| formula | symmetry | system | method | computed band gap [eV] | experimental value |
|---|---|---|---|---|---|
| ZrTiO₄ | C2 | - | HSE03 | 4.9 | ZrTiO4 (alloy, Pbcn): band gap 3.65 eV (diffuse reflectance at room temperature) |
| YLuO₃ | R32 | biaxial ε_∥ = +2%, (112̄0) plane | HSE06@PBE | 6.0 | - |
| L12 Fe₃Pt | Pm3̄m | -1% [001] uniaxial strain | LDA | 0.0 | - |
| Ba₂ZrSnO₆ | P4/mmm | +2% [110] uniaxial strain | LDA | 3.3 | unstrained BaZr0.5Sn0.5O3 (alloy, Pm-3m): band gap 4.2 eV (UV-vis diffuse reflectance at room temperature) |
| ZrSi4C5 | R3m | on the lattice of GeSi4C5 | HSE06 | 1.2 | - |
| NbRuRhCo | Pmmm | biaxial ε_∥ = +3%, (001) plane | PBEsol | 0.0 | - |
| CrPC | R-3m | at 2 GPa | vdW-DF-C09 | 0.0 | - |
| Sc₄HfZrO₁₀ | Amm2 | biaxial ε_∥ = -0.5%, (001) plane | PBEsol | 4.5 | - |
| H2TaNbO6 | R3 | - | PBE0@PBE | 4.9 | - |
| GeSi7 | R3 | +1.6% biaxial strain in the (0001) plane | PBE | 0.0 | - |
| ZrTiNbN3 | Imm2 | +1.6% biaxial strain in the (001) plane | PBE | 0.0 | - |
| KAuO₂ | Cmcm | - | GLLB-SC | 3.1 | - |
| Al₃B₄N₇ | Cm | under 2 GPa | rVV10 | 2.9 | - |
| Sc₃BAlN₅ | Cm | - | HSE03 | 1.7 | - |
| cinnabar HgTe | P3121 | - | HSE06@PBE | 0.7 | HgTe (F-43m): band gap 0 eV (a semimetal, at an unstated temperature) |
| Sb₂O₃ | P3̄m1 | under 3 GPa | HSE06@PBE | 1.2 | Sb2O3 (senarmontite, Fd-3m) at ambient pressure: band gap 4.2 eV |
| AuCdSn₂ | P3̄m1 | biaxial ε_∥ = +3%, (101̄0) plane | r2SCAN | 0.0 | - |
| HfZr₃O₈ | C2/c | - | HSE06@PBE | 6.2 | - |
| TiWCB | R3m | - | r2SCAN | 0.0 | - |
| La₂Mn₂N₃Cl₃ | P6̄m2 | - | PBE | 0.0 | - |
| In2ClI | Amm2 | - | PBE | 1.0 | - |
| Sr₂CuTl₂O₆ | Cmce | -2.4% [010] uniaxial strain | PBE+D3(BJ) | 0.0 | - |
| SnGe9 | Imm2 | +1.5% uniaxial strain along [100] | GFN1-xTB (tight binding) | 0.0 | Ge0.9Sn0.1 (alloy, Fd-3m): smallest direct gap 0.53 eV (film, 59 nm, 82 K, photovoltage spectroscopy) |
| GeSiO₄ | P2₁ | -1.5% [100] uniaxial strain | HSE06@PBE | 6.1 | - |